DFT results

When orthorhombic RhCu (Cmmm) (at 6 gigapascals) is calculated with WC, the near-Fermi-level density of states (DOS, window half-width ≈ 0.2 eV) is 1.223 states/eV per atom and the average electron speed at the Fermi level is 3.556 10⁵ m/s. We ran PBE+D3(BJ) on tetragonal CuBrI (P-4m2) and found that its near-Fermi-level density of states (DOS, window half-width ≈ 0.2 eV) is 1.091 states/eV per atom, its Hill-averaged shear modulus GH is 7.16 GPa, its modulus of elasticity (Hill average) is 19.31 GPa, its stiffness matrix element C11 is 37.63 GPa, its stiffness matrix element C12 is 14.25 GPa and its stiffness matrix element C13 is 16.37 GPa. When rhombohedral TiFeO3 (R3c) is calculated with DFT-PBE (remark: not the ground state; doubtful), the near-Fermi-level density of states (DOS, window half-width ≈ 0.2 eV) is 0.438 states/eV per atom and the electron spin polarization in an energy window around EF is -100 %. When zinc-blende gallium bismuthide (F-43m) (lattice parameters set to GaSb values) is calculated with DFT-r2SCAN, the near-Fermi-level density of states (DOS, window half-width ≈ 0.2 eV) is 0.024 states/eV per atom. When L10 iron platinum (P4/mmm) is calculated with SCAN, the near-Fermi-level density of states (DOS, window half-width ≈ 0.2 eV) is 0.576 states/eV per atom, the average electron speed at the Fermi level is 5.718 10⁵ m/s, the electron spin polarization in an energy window around EF is -51.75 % and the largest local spin magnetic moment μ_spin is 3.218 μB. Experimentally, it has an ordered moment of 2.8 μB (for Fe, by neutron diffraction, on a bulk sample). When B2 LuAu is calculated with DFT-r2SCAN, the near-Fermi-level density of states (DOS, window half-width ≈ 0.2 eV) is 0.459 states/eV per atom and the average electron speed at the Fermi level is 7.843 10⁵ m/s. When hexagonal Cr4ZnSiC2 (P-6m2) (biaxial ε∥ = -0.8%, (0001) plane) is calculated with DFT-PBE, the near-Fermi-level density of states (DOS, window half-width ≈ 0.2 eV) is 0.691 states/eV per atom. We ran r²SCAN+rVV10 on Ru5Rh3 (Im-3m) (remark: doubtful) and found that its near-Fermi-level density of states (DOS, window half-width ≈ 0.2 eV) is 1.387 states/eV per atom. When tetragonal Mn2CoPd (P4/mmm) is calculated with WC, the near-Fermi-level density of states (DOS, window half-width ≈ 0.2 eV) is 0.547 states/eV per atom, the average electron speed at the Fermi level is 3.328 10⁵ m/s, the electron spin polarization in an energy window around EF is 57.99 % and the largest local spin magnetic moment μ_spin is 3.432 μB. When trigonal Al2Mo (P-3m1) is calculated with optB88-vdW, the near-Fermi-level density of states (DOS, window half-width ≈ 0.2 eV) is 0.557 states/eV per atom and the average electron speed at the Fermi level is 4.352 10⁵ m/s. When orthorhombic MoVN2 (Pmm2) (lattice parameters set to NbVN2 values) is calculated with DFT-r2SCAN, the near-Fermi-level density of states (DOS, window half-width ≈ 0.2 eV) is 0.506 states/eV per atom and the average electron speed at the Fermi level is 3.606 10⁵ m/s. We ran DFT-PBE on orthorhombic VAlB4 (Pmmm) (lattice parameters set to TaAlB4 values) and found that its near-Fermi-level density of states (DOS, window half-width ≈ 0.2 eV) is 0.386 states/eV per atom. When hexagonal nickel selenide (P6_3/mmc) (at 5 gigapascals) is calculated with DFT-r2SCAN, the near-Fermi-level density of states (DOS, window half-width ≈ 0.2 eV) is 0.611 states/eV per atom and the average electron speed at the Fermi level is 4.187 10⁵ m/s. When tetragonal YScGe (I4/mmm) is calculated with DFT-PBE, the near-Fermi-level density of states (DOS, window half-width ≈ 0.2 eV) is 1.252 states/eV per atom, the Hill-averaged shear modulus GH is 47.83 GPa, the modulus of elasticity (Hill average) is 117.4 GPa, the stiffness matrix element C11 is 117.7 GPa, the stiffness matrix element C12 is 50.78 GPa and the stiffness matrix element C13 is 34.82 GPa. We ran DFT-PBEsol on YHg (Pm-3m) (-2% biaxial strain in the (001) plane) and found that its near-Fermi-level density of states (DOS, window half-width ≈ 0.2 eV) is 1.141 states/eV per atom, its average electron speed at the Fermi level is 3.259 10⁵ m/s, its elastic strain energy is 4.938 meV per atom and its average in-plane stress (tensile positive) is -1.395 GPa. When hcp titanium is calculated with WC, the near-Fermi-level density of states (DOS, window half-width ≈ 0.2 eV) is 1.060 states/eV per atom and the average electron speed at the Fermi level is 2.771 10⁵ m/s. When cubic indium (Pm-3m) is calculated with r²SCAN+D3(BJ), the near-Fermi-level density of states (DOS, window half-width ≈ 0.2 eV) is 0.510 states/eV per atom and the average electron speed at the Fermi level is 14.28 10⁵ m/s. When tetragonal BeFeNi2 (P4/mmm) (biaxial ε∥ = +2.25%, (001) plane) is calculated with DFT (LDA), the near-Fermi-level density of states (DOS, window half-width ≈ 0.2 eV) is 0.605 states/eV per atom, the electron spin polarization in an energy window around EF is -25.35 % and the largest local spin magnetic moment μ_spin is 2.515 μB. We ran DFT (LDA) on tetragonal Sr2NbSnO6 (P4/mmm) and found that its near-Fermi-level density of states (DOS, window half-width ≈ 0.2 eV) is 0.406 states/eV per atom. We ran DFT-PBEsol on MnFePd3Ni3 (P-4m2) (+2% biaxial strain in the (001) plane, other dimensions held) and found that its near-Fermi-level density of states (DOS, window half-width ≈ 0.2 eV) is 0.696 states/eV per atom, its electron spin polarization in an energy window around EF is -44.20 %, its largest local spin magnetic moment μ_spin is 3.755 μB, its elastic strain energy is 12.24 meV per atom and its average in-plane stress (tensile positive) is 7.630 GPa. When nickeline (nickel arsenide) (biaxial ε∥ = +2%, (10-10) plane) is calculated with PW91, the near-Fermi-level density of states (DOS, window half-width ≈ 0.2 eV) is 0.550 states/eV per atom and the average electron speed at the Fermi level is 5.551 10⁵ m/s. When orthorhombic TiTaWMo (Cmm2) (biaxial ε∥ = +0.8%, (010) plane) is calculated with PW91, the near-Fermi-level density of states (DOS, window half-width ≈ 0.2 eV) is 1.043 states/eV per atom. We ran DFT-r2SCAN on orthorhombic In2Al2N3P (Pmm2) and found that its near-Fermi-level density of states (DOS, window half-width ≈ 0.2 eV) is 0.061 states/eV per atom. When RuNiSi4 (R-3m) (at 2 GPa) is calculated with vdW-DF-cx, the near-Fermi-level density of states (DOS, window half-width ≈ 0.2 eV) is 0.344 states/eV per atom. When orthorhombic Cu6ZnBi (Pmm2) (biaxially strained by +2% in the (010) plane, cell otherwise fixed) is calculated with DFT (LDA), the near-Fermi-level density of states (DOS, window half-width ≈ 0.2 eV) is 0.288 states/eV per atom. We ran DFT-PBE on a sheet of Mn2SeTe and found that its near-Fermi-level density of states (DOS, window half-width ≈ 0.2 eV) is 0.553 states/eV per atom, its electron spin polarization in an energy window around EF is 43.24 % and its largest local spin magnetic moment μ_spin is 1.510 μB. When gold is calculated with revPBE, the near-Fermi-level density of states (DOS, window half-width ≈ 0.2 eV) is 0.292 states/eV per atom and the average electron speed at the Fermi level is 13.25 10⁵ m/s. When B20 NiSi (P213) is calculated with DFT-r2SCAN, the near-Fermi-level density of states (DOS, window half-width ≈ 0.2 eV) is 0.306 states/eV per atom. We ran LDA (VWN) on trigonal Co2NiAl3 (P-3m1) and found that its near-Fermi-level density of states (DOS, window half-width ≈ 0.2 eV) is 0.693 states/eV per atom, its electron spin polarization in an energy window around EF is -1.56 % and its largest local spin magnetic moment μ_spin is 0.302 μB. When PtCu3Sn4 (P2/m) (+1% biaxial strain in the (010) plane) is calculated with vdW-DF-cx, the near-Fermi-level density of states (DOS, window half-width ≈ 0.2 eV) is 0.368 states/eV per atom. When TaW7 (P2/m) (-2.25% uniaxial strain along [001]) is calculated with DFT-PBEsol, the near-Fermi-level density of states (DOS, window half-width ≈ 0.2 eV) is 0.399 states/eV per atom, the elastic strain energy is 11.11 meV per atom and the σ_uniaxial (tensile > 0) is -9.263 GPa. When trigonal Ga2NP (P3m1) (at 5 gigapascals) is calculated with PBE+D3(BJ), the near-Fermi-level density of states (DOS, window half-width ≈ 0.2 eV) is 0.077 states/eV per atom.